Computed values

1. VNbN2 (space group P-3m1, No. 164): DFT (LDA) lowest optical phonon frequency at Γ (imaginary shown as negative) 249.2 cm-1
2. Pd3Cu3Sn2 (space group R3m, No. 160): PET-OMat-S (machine-learned potential) elastic constant C44 18.05 GPa, Poisson's ratio (Voigt–Reuss–Hill average) 0.433, longitudinal wave velocity of the polycrystalline aggregate 3.896 km s⁻¹, isotropic aggregate VS 1.338 km s⁻¹, ΘD (elastic) 181.5 K
3. PbSiCSn (space group R3m, No. 160), strained +1.5% in shear between [1-100] and [0001]: DFT (LDA) density of states within about 0.2 eV of the Fermi energy 0.315 states/eV per atom, Fermi velocity averaged over the Fermi surface 9.104 10⁵ m/s, E_strained − E_unstrained -0.057 meV per atom, shearing stress -0.056 GPa
4. FeSbI (space group Pmn21, No. 31): GW (G0W0@PBEsol) theoretical bandgap 0.58 eV
5. ZrFe6Ge6 (space group P6/mmm, No. 191), (11-20) biaxial strain, ε = +1.2%: MACE-MPA-0 (machine-learned potential) average volume per atom 14.1 Å³/atom [lab value: unstrained ZrFe6Ge6 (P6/mmm): volume = 13.59 Å³/atom (diffraction)]
6. SO6I2 (space group C2/c, No. 15), strained +2.25% in shear between [010] and [100]: optB88-vdW theoretical bandgap 1.84 eV
7. YTaO4 (yttrium orthotantalate) (space group Cmmm, No. 65): SevenNet-l3i5 (machine-learned potential) average volume per atom 13.7 Å³/atom [lab value: YTaO4 (P2/c): volume = 12.21 Å³/atom (diffraction)]
8. MnP-type iron monoarsenide, (010) biaxial strain, ε = -1.2%: DFT (LDA) (remark: doubtful) density of states within about 0.2 eV of the Fermi energy 0.698 states/eV per atom
9. SrPbO3 (space group P3m1): DFT-PBE (remark: doubtful) density of states within about 0.2 eV of the Fermi energy 0.060 states/eV per atom
10. α-magnesium sulphate, strained +3.6% in shear between [010] and [100]: PBE+D3(BJ) (remark: doubtful) hole effective mass (harmonic mean over directions) 1.911 m₀
11. CaCu5-type lanthanum pentanickel, (0001) biaxial strain, ε = -1%: DFT-PBEsol strain component in the direction normal to (0001) 0.726 %
12. AgZnCoF6 (space group P-31c): PBE+U largest on-site spin moment 2.890 μ_B
13. BaSrHfTiO6 (space group Pmmm), +0.5% biaxial strain in the (001) plane: PET-MAD-S 1.6+D3(BJ) (machine-learned potential) E_strained − E_unstrained 0.722 meV per atom, ⟨σ∥⟩ (tension positive) 1.733 GPa
14. In2Ga2P2SbAs (space group Pm, No. 6), Pm configuration, 46% heteroatomic pairs: DFT-PBEsol E_rel (reference: Pm ordering, 62% unlike pairs) 20.80 meV per atom
15. Ga2GeSiO7 (space group Cm, No. 8): DFT-PBEsol me* 0.32 m₀
16. InP (indium(III) phosphide): GFN1-xTB (tight binding) average volume per atom 26.7 Å³/atom [lab value: volume = 25.27 Å³/atom (diffraction)]